- Th<sub>3</sub>B<sub>2</sub>N<sub>3</sub> [Cmmm, #65]: r²SCAN volume 14.5 Å³ per atom
- Li2AgUCl8 [P-1]: r2SCAN+U volume 27.8 Å³ per atom
- Ag<sub>2</sub>AsO<sub>4</sub> [Fddd, #70]: r²SCAN volume 13.5 Å³ per atom
- La<sub>6</sub>CoGa<sub>3</sub> [P2<sub>1</sub>/c, #14]: r²SCAN volume 27.9 Å³ per atom
- Ca<sub>2</sub>RhPt<sub>3</sub>Si<sub>4</sub> [P-4m2, #115]: r²SCAN volume 17.0 Å³ per atom
- Sr<sub>3</sub>Ni<sub>2</sub>Sn<sub>3</sub> [C2/m, #12]: r²SCAN volume 27.2 Å³ per atom
- CaZn<sub>2</sub>(O<sub>2</sub>)(PO<sub>4</sub>)<sub>2</sub> [C2/c, #15]: r²SCAN volume 13.6 Å³ per atom
- Rh2PtGa3 [P-3m1]: r²SCAN volume 14.0 Å³ per atom
- BaMgAg<sub>2</sub>Au<sub>4</sub> [R-3m, #166]: r²SCAN volume 22.1 Å³ per atom
- V<sub>2</sub>Mn<sub>2</sub>Ga [Pm, #6]: r²SCAN volume 13.6 Å³ per atom
- NaClF<sub>5</sub> [Cmcm, #63]: r²SCAN volume 14.7 Å³ per atom
- TiFeZn [I4mm, #107]: r²SCAN volume 13.9 Å³ per atom
- SrLa<sub>2</sub>Mn<sub>3</sub>O<sub>9</sub> [P-3c1, #165]: r2SCAN+U volume 11.7 Å³ per atom
- Cs<sub>2</sub>CoRhS<sub>4</sub> [Fddd, #70]: r2SCAN+rVV10 volume 28.0 Å³ per atom
- KSn<sub>5</sub>Br<sub>11</sub> [C2/m, #12]: r2SCAN+rVV10 volume 33.2 Å³ per atom
- C<sub>12</sub>H<sub>15</sub>BN<sub>2</sub> [P2<sub>1</sub>/m, #11]: r2SCAN+rVV10 volume 8.8 Å³ per atom
- Ca<sub>3</sub>Zn<sub>2</sub>In<sub>3</sub> [Cmcm, #63]: r²SCAN volume 25.5 Å³ per atom
- Y<sub>2</sub>Sc<sub>4</sub>Sn<sub>3</sub>O<sub>2</sub> [I4/mmm, #139]: r²SCAN volume 21.1 Å³ per atom
- MnSc<sub>2</sub>UO<sub>8</sub> [Cmmm, #65]: r2SCAN+U volume 11.9 Å³ per atom
- Ca<sub>4</sub>InSb [P4/mmm, #123]: r²SCAN volume 35.8 Å³ per atom
- ordered NiIn<sub>0.5</sub>Ga<sub>2.5</sub> [Immm, #71]: r²SCAN volume 15.7 Å³ per atom
- HfTi2Al5 [I4/mmm]: r²SCAN volume 16.4 Å³ per atom
- TiCoGa<sub>2</sub> [Cmcm, #63]: r²SCAN volume 13.9 Å³ per atom
- C<sub>8</sub>H<sub>10</sub>O<sub>4</sub> [P2<sub>1</sub>/c, #14]: r2SCAN+rVV10 volume 8.5 Å³ per atom [experiment: volume = 9.38 Å³/atom (293 K, diffraction)]